r2SCAN meta-GGA predicts that Bi2TeO6 in Ccce has a lowest zone-center optical phonon frequency (negative if imaginary) of -56.95 1/cm, an average electronic part of the relative permittivity of 5.459 and a mean long-wavelength refractive index of 2.337. GGA-PBEsol predicts that Cs2Fe4Se3S in Amm2 has a crystal density of 6.281 g/cm³, a mean nearest-neighbour distance of 2.452 Å, a lattice parameter a of 5.314 Å, a cell parameter along the b axis of 5.314 Å, a length of lattice vector c of 14.20 Å and a ⟨d⟩ from the Fe site to its 4 NNs of 2.254 Å. r²SCAN+D3(BJ) predicts that the sodium silver hafnium sulfide NaAg3HfS4 in P-43m has a calculated electronic band gap of 1.77 eV. HSE06 hybrid DFT gives hcp Al (under uniaxial strain of -1.6% in the [0001] direction) a lowest zone-center optical phonon frequency (negative if imaginary) of 150.9 1/cm. r2SCAN meta-GGA predicts that Ga3In3As4P2 in P3m1 has a me* of 0.05 m₀. r²SCAN+rVV10 gives PtSn2SSe5 in P3m1 (under 4 GPa) a lowest zone-center optical phonon frequency (negative if imaginary) of 32.88 1/cm. TM gives Hf2ZrSSe5 in P3m1 (remark: doubtful: it includes the strain energy of another functional's geometry) an E_f of -1.43 eV per atom. DFT-LDA gives intermetallic Ru2Ni in I4/mmm a D(E) averaged from about 0.2 eV below to about 0.2 eV above EF of 1.216 states/eV per atom and a mean magnitude of the group velocity on the Fermi surface of 3.735 10⁵ m/s. HSE06 hybrid DFT gives intermetallic SrHfPt in P4/nmm an E_f of -0.78 eV per atom. LAK gives Al5PSb4 in R3m (under 1.5 GPa) a calculated electronic band gap of 0.80 eV. GGA-PBEsol predicts that intermetallic NaCaBi in F-43m has a bulk modulus of 26 GPa. PET-OMat-S (machine-learned potential) gives SrRhZnAl2 in I4mm a second-order elastic constant C44 of 33.51 GPa, an isotropic Poisson ratio (VRH) of 0.325, a longitudinal wave velocity of the polycrystalline aggregate of 4.341 km/s, a polycrystalline transverse sound velocity of 2.211 km/s and a Debye temperature from elastic wave velocities of 269.9 K. revM06 gives Al2PSb in R3m a calculated lowest direct bandgap of 2.329 eV. r2SCAN meta-GGA predicts that InGaAlSb3 in Cmc21 has a me* of 0.14 m₀. MEAM (force field) predicts that A15 Fe in Pm-3n (+2.4% biaxial strain in the (001) plane) has a strain energy of 14.07 meV atom⁻¹ and a mean in-plane stress (negative in compression) of 7.478 GPa. MACE-MPA-0 (machine-learned potential) predicts that intermetallic TaVCu6Zn4 in I4/mmm (under 15 GPa) has a lowest zone-center optical phonon frequency (negative if imaginary) of 91.34 1/cm. DFT-LDA predicts that Sc2RuPt in P4/mmm (+2% biaxial strain in the (100) plane) (remark: doubtful) has a D(E) averaged from about 0.2 eV below to about 0.2 eV above EF of 0.244 states/eV per atom and a mean magnitude of the group velocity on the Fermi surface of 5.111 10⁵ m/s. HISS predicts that Si2CN4 in Aea2 (under uniaxial strain of +1.2% in the [100] direction) has a lowest zone-center optical phonon frequency (negative if imaginary) of 110.9 1/cm. Measurements on unstrained CdS (P63mc) find a band gap of 2.4 eV (bulk). HISS+SOC gives hexagonal CdS (-2.25% uniaxial deformation along [1-100], cell otherwise fixed) a calculated lowest direct bandgap of 2.689 eV, a strain energy of 3.730 meV atom⁻¹ and a σ (uniaxial, tension positive) of -2.111 GPa. r2SCAN meta-GGA gives Heusler InCu2Sc in Fm-3m (under biaxial strain of -1% in the (001) plane) a lowest zone-center optical phonon frequency (negative if imaginary) of 117.6 1/cm. DFT-LDA predicts that TaSi4C5 in P3m1 has an average volume per atom of 10.9 Å3/atom. r2SCAN meta-GGA predicts that MgY2Cd in P4mm has a resistivity–mean free path product in the basal plane of 11.02 10⁻¹⁶ Ω m² and a ρλ along the c-axis of 19.61 10⁻¹⁶ Ω m². GFN1-xTB (tight binding) gives hexagonal-diamond Ge (+3% shear, axes [0001] and [11-20]) a lowest zone-center optical phonon frequency (negative if imaginary) of 48.62 1/cm. GGA-PBEsol predicts that KNa4CuO2Se in P4/mmm (-1.5% uniaxial strain along [001]) (remark: doubtful: two programs disagree under PBEsol) has a birefringence Δn (ne − no) of 0.037. HSE06 hybrid DFT gives intermetallic ZnIr2Sn2 in P-3m1 an E_f of -0.31 eV per atom. GGA-PBEsol predicts that Cd2Mg2SeS3 in P1 has an average electronic part of the relative permittivity of 5.653 and a mean long-wavelength refractive index of 2.378. r²SCAN+rVV10+SOC gives intermetallic BaGa3Al in I4mm an average volume per atom of 22.3 Å3/atom. HSE06 hybrid DFT predicts that the barium thallium aluminum oxide Ba2TlAlO5 in Imma has a calculated lowest direct bandgap of 0.540 eV. GGA-PBEsol gives Ge3C in R3m (under uniaxial strain of -1.5% in the [11-20] direction) a total EPC strength λ of 0.363 and a mean free path le of conduction electrons at 300 K of 7.065 nm. r²SCAN+SOC predicts that intermetallic NbRuRhPt in Pmmm has a D(E) averaged from about 0.2 eV below to about 0.2 eV above EF of 0.488 states/eV per atom and a mean magnitude of the group velocity on the Fermi surface of 5.382 10⁵ m/s. When SnO2 (P42/mnm) is measured, the volume is 11.92 Å³/atom (diffraction). PET-MAD-S 1.6 (machine-learned potential) gives the tin oxide SnO2 in C2/m an average volume per atom of 12.8 Å3/atom. GGA-PBEsol predicts that LiO in P42/mnm has an average electronic part of the relative permittivity of 2.594, a mean long-wavelength refractive index of 1.611 and a birefringence Δn (ne − no) of -0.146.